Calculated properties

- Sc2BC2 (space group Fmmm): PBEsol V/N 11.6 A^3/atom
- GaTaC2 (space group R3m): PBE theoretical maximum gap around the Fermi energy 0.644 eV, theoretical occupied-unoccupied gap 0.644 eV
- hexagonal trisodium bismuthide (space group P6_3/mmc): HSE06 theoretical maximum gap around the Fermi energy 0.237 eV, theoretical occupied-unoccupied gap 0.237 eV; vs observed: Na3Bi (6-layer polytype, P63/mmc): band gap = 0.07 eV (film, 4 layers, 4.5 K, scanning tunnelling spectroscopy)
- zinc-blende aluminium arsenide(1 1 0) surface (space group F-43m), slab thickness = 12.2 Å: PBE E_vac − E_CBM 4.27 eV; vs observed: AlAs (F-43m): electron affinity = 3.5 eV (300 K)
- GeSi5 (space group Imm2), (100) surface, 5.8 Å film, hydrogen-capped: PBE E_vac − E_CBM 3.36 eV
- CoMn2Ni(1 1 0) surface (space group P4/mmm), slab thickness = 6.1 Å: PET-OMat-S (machine-learned potential) surface formation energy 2.11 J m-2
- Ca3Ag3Sb2As (space group P-62m): PBE (remark: doubtful: it includes the strain energy of another functional's geometry) enthalpy of formation -0.71 eV per atom
- GaO3Sc (space group R-3): optB88-vdW (remark: doubtful: it includes the strain energy of another functional's geometry) enthalpy of formation -2.90 eV per atom